Q: What does optB88-vdW give for InGaN2 [R-3m]?
A: The calculated Eg (direct) is 0.278 eV.
In experiments on In0.5Ga0.5N (alloy, wurtzite, P63mc), the band gap is 1.75 eV (film, 295 K, optical absorption).